Calculated properties

Calculations on CaMg2Bi2 in No. 164 ([1-100] axis strained uniaxially by +0.5%) with r2SCAN0 yield a theoretical E_g of 1.97 eV.

Calculations on GeBi4Te7 in P-3m1 (at 6 GPa) with HSE06@PBE (remark: doubtful: the step to a band edge, which was taken from another method's bands, may not hold here) yield a theoretical E_g of 0.47 eV. Experimentally, GeBi4Te7 (P-3m1) at ambient pressure has a band gap of 0.21 eV (electrical resistivity).

With GW (G0W0@PBE), we obtain for wurtzite GaP in P63mc a theoretical E_g of 2.02 eV. As measured, GaP (P63mc) has a band gap of 2.19 eV (nanostructure, film, 10 K, photoluminescence excitation).

Calculations on RhCo7 in No. 69 with GGA-PBEsol yield a theoretical E_g of 0.00 eV.

Calculations on ordered Ba0.5Sr0.5HfO3 in No. 225 with TPSS yield a theoretical E_g of 3.84 eV.

With WC, we obtain for CuAlTe2 in No. 166 a theoretical E_g of 0.00 eV. In the lab, CuAlTe2 (I-42d) shows a band gap of 2.06 eV (approximate).

Calculations on ScGe2GaTe5 in No. 156 with WC yield a theoretical E_g of 0.00 eV.

With rSCAN, we obtain for Ti4W2CN in No. 164 a theoretical E_g of 0.00 eV.

Calculations on α-MoCl3 (-1.2% (001) biaxial strain) with HSE06@PBE yield a theoretical E_g of 2.67 eV.

With rVV10, we obtain for ordered Sn0.5Ge0.5S in No. 31 (at p = 8 GPa) a theoretical E_g of 0.39 eV.

Calculations on SiC3 in No. 44 with vdW-DF yield a theoretical E_g of 1.10 eV.

With HSE06 hybrid DFT, we obtain for MgCdNF in No. 156 (+3% (0001) biaxial strain) a theoretical E_g of 0.31 eV.